Simulation summary

With HSE06, we obtain for TaPt$_{2}$ in Immm (at 12 GPa) an average volume per atom of 15.1 Å3/atom. In the lab, TaPt2 (Cmcm) at ambient pressure shows a volume of 15.90 Å³/atom (diffraction).
With r²SCAN, we obtain for RbMgInBr$_{6}$ in P312 (on the lattice of RbCdInBr6) a calculated band-gap energy of 3.30 eV.
With r²SCAN, we obtain for Ag3CuPd2Sn2 in Amm2 a density of states within about 0.2 eV of the Fermi energy of 0.335 states/eV per atom.
With HSE06+D3(BJ), we obtain for PdNO$_{2}$F$_{6}$ in Cmmm (at 1.5 GPa) (remark: doubtful) a calculated band-gap energy of 1.28 eV.
Calculations on NaO$_{2}$Cl in Cmcm with r²SCAN (remark: doubtful: two programs disagree under PBEsol) yield a lowest Γ-point phonon frequency excluding acoustic modes (imaginary reported as negative) of -77.74 cm⁻¹.
With PBEsol, we obtain for Mg2AgGaTe4 in I-42m (+1.5% uniaxial strain along [001]) an average volume per atom of 31.7 Å3/atom.
With PBEsol, we obtain for Al$_{3}$InSb$_{2}$Bi$_{2}$ in Fmm2 a Hill-averaged shear modulus G$_{H}$ of 22.75 GPa, an E$_{Hill}$ of 58.36 GPa, a frequency of the highest optical mode at Γ in the computed cell of 308.8 cm⁻¹, an In$_{2}$SbBi–Al$_{2}$SbBi mixing energy (P$\bar{4}$m2 endmembers as reference) of 3.246 meV/atom, a Voigt-Reuss-Hill Poisson ratio ν$_{VRH}$ of 0.283 and an aggregate compressional wave velocity V$_{P}$ of 3.663 km s⁻¹.
With r²SCAN, we obtain for Zn$_{7}$S$_{2}$Se$_{2}$Te$_{3}$ in C2/m a lowest Γ-point phonon frequency excluding acoustic modes (imaginary reported as negative) of -67.87 cm⁻¹.